{"compound": "211 MAX phase Nb2AlC", "method": "HSE06+D3", "remark": "without LO-TO splitting", "highest Γ-point phonon frequency [cm⁻¹]": 686}
{"compound": "rutile MnF2", "space_group": "P42/mnm", "lab value": "volume = 13.10 Å³/atom (diffraction)", "method": "PBE+D3", "remark": "D3 may have made this false", "volume [Å3/atom]": 13.2}
{"compound": "wurtzite-derived zinc silicon nitride", "method": "LAK", "ΔHf [eV/atom]": -0.92}
{"compound": "Ba2BiInS5", "space_group": "Cmc21", "lab value": "a = 4.253, b = 18.252, c = 12.685 Å (293 K, diffraction, on the paper's own axes)", "method": "HSE06+D3", "unit-cell parameter a [Å]": 4.119, "cell length b [Å]": 18.064, "c lattice constant [Å]": 12.610}